Within DFT (LDA), manganese iodide (space group P-3m1) is found to have an atomic volume of 30.1 Å³ per atom. Measurements on ZnS (P63mc) find a volume of 19.81 Å³/atom (diffraction). Within RPBE, wurtzite ZnS (space group P63mc) is found to have an atomic volume of 20.9 Å³ per atom. α-ThSi2-type lanthanum disilicide was studied in rev-vdW-DF2, where its atomic volume equals 21.6 Å³ per atom. In the lab, InP (F-43m) shows a volume of 25.03 Å³/atom (diffraction). zinc-blende indium phosphide (space group F-43m) was studied in vdW-DF-cx, where its atomic volume equals 25.6 Å³ per atom. Experimentally, AlOCl (Pmmn) has a volume of 16.71 Å³/atom (diffraction). aluminium oxychloride (space group Pmmn) was studied in SCAN, where its atomic volume equals 15.1 Å³ per atom. Measurements on MgTa2O6 (P42/mnm) find a volume of 11.38 Å³/atom (diffraction). trirutile-type magnesium tantalate was studied in PBE0, where its atomic volume equals 11.4 Å³ per atom. Measurements on InNaSe2 (R-3m) find a volume of 23.79 Å³/atom (diffraction). InNaSe2 (space group R-3m) was studied in PBE+D3, where its atomic volume equals 23.6 Å³ per atom. When Hg2Pt (P4/mmm) is measured, the volume is 21.33 Å³/atom (diffraction). Hg2Pt (space group P4/mmm) was studied in B3LYP, where its atomic volume equals 24.0 Å³ per atom. niobium iron antimonide half-Heusler was studied in PBE+U, where its atomic volume equals 17.5 Å³ per atom. In experiments on TiB (Pnma), the volume is 10.67 Å³/atom (diffraction). Within DFT-PBE, B27-titanium monoboride is found to have an atomic volume of 10.7 Å³ per atom. As measured, CaWO4 (I41/a) has a volume of 13.03 Å³/atom (diffraction). scheelite calcium tungstate was studied in DFT-r2SCAN, where its atomic volume equals 13.0 Å³ per atom. Experiment gives HgSe (F-43m) a volume of 28.07 Å³/atom (diffraction). Within rev-vdW-DF2, zinc-blende mercury selenide (space group F-43m) is found to have an atomic volume of 30.0 Å³ per atom. Experimentally, Sr3Ga3TaSi2O14 (P321) has a volume of 13.15 Å³/atom (diffraction). Within DFT-PBE, langasite-type STGS is found to have an atomic volume of 13.6 Å³ per atom. Experiment gives Ru2USi2 (I4/mmm) a volume of 16.30 Å³/atom (diffraction). Within rVV10, Ru2USi2 (space group I4/mmm) is found to have an atomic volume of 16.9 Å³ per atom. Experiment gives Cu4O3 (I41/amd) a volume of 12.09 Å³/atom (diffraction). Within MS2, Cu4O3 (space group I4_1/amd) is found to have an atomic volume of 11.8 Å³ per atom. When FeBaSi4O10 (P4/ncc) is measured, the volume is 14.19 Å³/atom (diffraction). gillespite (FeBaSi4O10) was studied in vdW-DF-cx, where its atomic volume equals 14.4 Å³ per atom. Experiment gives Bi12SiO20 (I23) a volume of 15.63 Å³/atom (diffraction). Within revPBE+D3, sillenite-type bismuth silicon oxide is found to have an atomic volume of 15.6 Å³ per atom. In experiments on Zr5Si3 (P63/mcm), the volume is 18.71 Å³/atom (diffraction). Within LAK, Mn5Si3-type Zr5Si3 (space group P6_3/mcm) is found to have an atomic volume of 19.8 Å³ per atom. In the lab, Ni2Ti4O (Fd-3m) shows a volume of 12.98 Å³/atom (diffraction). Within optB86b-vdW, Ni2Ti4O (space group Fd-3m) is found to have an atomic volume of 12.7 Å³ per atom. Measurements on Cu2MnAl (Fm-3m) find a volume of 13.17 Å³/atom (diffraction). Within B3LYP, Cu2MnAl Heusler alloy (space group Fm-3m) is found to have an atomic volume of 13.7 Å³ per atom. As measured, SmPd2Al3 (P6/mmm) has a volume of 17.76 Å³/atom (diffraction). Within revTPSS, SmPd2Al3 (space group P6/mmm) is found to have an atomic volume of 17.6 Å³ per atom. In experiments on Pb3Zr5 (P63/mcm), the volume is 23.04 Å³/atom (diffraction). Pb3Zr5 (space group P6_3/mcm) was studied in optB86b-vdW, where its atomic volume equals 23.3 Å³ per atom. As measured, As2Te3 (C2/m) has a volume of 28.47 Å³/atom (diffraction). alpha-As2Te3 (space group C2/m) was studied in r2SCANh, where its atomic volume equals 30.9 Å³ per atom. Experimentally, CuP2 (P21/c) has a volume of 16.14 Å³/atom (diffraction). Within vdW-DF2, copper diphosphide (space group P2_1/c) (remark: it relaxed far from the starting structure) is found to have an atomic volume of 18.8 Å³ per atom.